{"formula": "2H-YCuO₂", "xc": "HSE06 hybrid DFT", "calculated smallest direct gap [eV]": 4.071}
{"formula": "strontium zinc oxide (SrZnO₂)", "sg": "R-3m", "case": "+1% isotropic strain within the (10-10) plane", "xc": "r²SCAN+D4", "calculated band gap [eV]": 2.79, "experimental value": "SrZnO2 (Pnma): band gap 3.95 eV (nanostructure, optical absorption edge)"}
{"formula": "Al4 As3 N1", "sg": "Amm2", "case": "+3% biaxial (010) strain at constant perpendicular cell length", "xc": "r²SCAN+rVV10", "remark": "doubtful: the average over energy may be far from the value at the Fermi level itself, and can even change the other way", "density of states within about 0.2 eV of the Fermi level [states/eV per atom]": 0.084}
{"formula": "MgCd2HgS4", "sg": "I-42m", "xc": "r2SCAN meta-GGA", "volume [Å³ per atom]": 24.8}
{"formula": "Au2 Cs3 P2 Rb1", "sg": "Pm", "case": "+3% biaxial (001) strain at constant perpendicular cell length", "xc": "r²SCAN0", "calculated band gap [eV]": 2.26}
{"formula": "cadmium selenide (CdSe)", "sg": "R3m", "case": "with the lattice vectors of CdS", "xc": "r2SCAN meta-GGA", "mean distance to the nearest neighbour [Å]": 2.545, "mean distance from the Se site to its 4 nearest neighbours [Å]": 2.546}
{"formula": "stannite Ag₂CdSnSe₄", "xc": "rev-vdW-DF2", "volume [Å³ per atom]": 28.8}
{"formula": "Ag1 Ni1 Te1", "sg": "F-43m", "xc": "GGA-PBEsol", "formation energy [eV per atom]": -0.04}
{"formula": "Li7O2Cl3", "sg": "I4/mmm", "case": "at 6 GPa", "xc": "GGA-PBEsol", "static dielectric constant": 12.1}
{"formula": "ordered Sn₀.₂Ge₀.₈", "sg": "R3m", "xc": "PET-OMat-S (machine-learned potential)", "elastic constant C44 [GPa]": 30.02, "Poisson's ratio (Hill average)": 0.230, "Vickers hardness (empirical estimate) [GPa]": 4.992, "longitudinal speed of sound in a polycrystal [km/s]": 4.282, "transverse speed of sound in a polycrystal [km/s]": 2.536, "elastic Debye temperature [K]": 280.7}
{"formula": "SnBrI3", "sg": "P21", "case": "at 3 GPa", "xc": "rVV10", "longest distance from Br to its first shell of neighbours [Å]": 2.512, "change in volume [%]": -16.14}
{"formula": "Au1 Br3 Rb4", "sg": "Cmmm", "case": "with the lattice vectors of Cs₄AuBr₃", "xc": "DD-PBE0", "calculated smallest direct gap [eV]": 5.217}
{"formula": "titania-B", "case": "-0.5% uniaxial strain parallel to [010]", "xc": "GGA-PBEsol", "energy relative to the unstrained cell [meV/atom]": 0.226, "uniaxial stress, positive in tension [GPa]": -1.217}
{"formula": "Cd1 F6 Tl2 Zn1", "sg": "P4/mmm", "case": "under an applied pressure of 6 GPa", "xc": "r2SCAN meta-GGA", "lowest optical phonon at the zone centre (negative if imaginary) [cm⁻¹]": -30.96, "mean electronic relative permittivity": 3.252, "long-wavelength refractive index (mean over directions)": 1.803, "birefringence (extraordinary less ordinary index)": 0.004}
{"formula": "In2 Pb1 Sn1", "sg": "I-4m2", "case": "-1% uniaxial strain parallel to [010]", "xc": "r2SCAN meta-GGA", "mean transverse strain [%]": 0.411}
{"formula": "Ir1 Pt2 Ti1", "sg": "P4/mmm", "xc": "GGA-PBEsol", "elastic constant C13 [GPa]": 209.1, "elastic constant C33 [GPa]": 449.4, "elastic constant C44 [GPa]": 192.9, "Drude plasma energy (mean over directions) [eV]": 4.658, "Drude plasma energy (in the basal plane) [eV]": 4.387, "Drude plasma energy (along c) [eV]": 5.157}
{"formula": "Ba1 S1 Se3 Sr3", "sg": "Pmmm", "xc": "r²SCAN+D3(BJ)-ATM", "volume [Å³ per atom]": 31.1}
{"formula": "Al1 Hf1 In1 Y1", "sg": "P4mm", "xc": "GGA-PBEsol", "density of states within about 0.2 eV of the Fermi level [states/eV per atom]": 0.905, "shear modulus (Hill average) [GPa]": 46.07, "Young's modulus (Hill average) [GPa]": 117.1, "elastic constant C11 [GPa]": 125.8, "elastic constant C12 [GPa]": 52.36, "elastic constant C13 [GPa]": 71.72}
{"formula": "Al1 C2 Ga3 O2", "sg": "Fmm2", "xc": "SevenNet-l3i5 (machine-learned potential)", "shear modulus (Hill average) [GPa]": 64.69, "Young's modulus (Hill average) [GPa]": 167.6, "highest zone-centre vibration of the computed cell [cm⁻¹]": 695.9, "energy of mixing from Al2CO and Ga2CO in the P-4m2 structure [meV/atom]": -13.52, "Poisson's ratio (Hill average)": 0.295, "longitudinal speed of sound in a polycrystal [km/s]": 6.716}
{"formula": "Fe1 Rb1 S2", "sg": "C2/c", "case": "with the lattice vectors of RbFeSe₂", "xc": "GAM", "calculated band gap [eV]": 0.88}
{"formula": "Al5 C3 N1", "sg": "P6₃mc", "case": "under uniaxial strain of +1% in the [11-20] direction, other dimensions fixed", "xc": "r2SCAN meta-GGA", "energy relative to the unstrained cell [meV/atom]": 1.220, "uniaxial stress, positive in tension [GPa]": 3.430}
{"formula": "Cs1 K1 O1", "sg": "P4/nmm", "xc": "GGA-PBEsol", "lowest optical phonon at the zone centre (negative if imaginary) [cm⁻¹]": -49.38, "mean electronic relative permittivity": 3.969, "long-wavelength refractive index (mean over directions)": 1.992}
{"formula": "Al1 Mo1 N2 Ti2", "sg": "Imm2", "case": "under an applied pressure of 12 GPa", "xc": "GGA-PBEsol", "volume [Å³ per atom]": 11.2}
{"formula": "As2 B5 P2 Sb1", "sg": "R3m", "xc": "GGA-PBEsol", "calculated band gap [eV]": 0.24}
{"formula": "Lu2AlSi2", "sg": "Immm", "xc": "GGA-PBEsol", "density of states within about 0.2 eV of the Fermi level [states/eV per atom]": 0.448}
{"formula": "Ge5SiN8", "sg": "F-43m", "case": "-0.75% biaxial strain in the (111) plane", "xc": "r2SCAN meta-GGA", "lattice constant a [Å]": 8.102, "density [g/cm³]": 6.287, "mean distance to the nearest neighbour [Å]": 1.871, "shortest distance from N to its first shell of neighbours [Å]": 1.800, "longest distance from N to its first shell of neighbours [Å]": 1.998, "strain normal to the (111) plane [%]": 0.227}
{"formula": "CdGa4Bi4Se", "sg": "R3m", "xc": "PET-OMat-S+D3(BJ) (machine-learned potential)", "shear modulus (Hill average) [GPa]": 18.42, "Young's modulus (Hill average) [GPa]": 48.01, "elastic constant C11 [GPa]": 69.51, "elastic constant C12 [GPa]": 27.93, "elastic constant C13 [GPa]": 23.87, "elastic constant C33 [GPa]": 75.76}
{"formula": "BaAs2N", "sg": "C2/m", "xc": "r2SCAN meta-GGA", "volume [Å³ per atom]": 23.3}
{"formula": "Al1 Au2 Zn1", "sg": "P6₃/mmc", "case": "with the lattice vectors of MgAu₂Al", "xc": "HISS+SOC", "calculated band gap [eV]": 0.00}
{"formula": "Ni2 W1", "sg": "Immm", "case": "+2% biaxial (001) strain at constant perpendicular cell length", "xc": "r2SCAN meta-GGA", "mean distance to the nearest neighbour [Å]": 2.535, "shortest distance from Ni to its first shell of neighbours [Å]": 2.535, "longest distance from Ni to its first shell of neighbours [Å]": 2.685}
{"formula": "Li1 Sc1 Se2", "sg": "R-3m", "xc": "GGA-PBEsol", "formation energy [eV per atom]": -1.62}
{"formula": "Au2 Ga2 Sc1 Sr1", "sg": "P-3m1", "xc": "GGA-PBEsol", "lowest optical phonon at the zone centre (negative if imaginary) [cm⁻¹]": 64.15}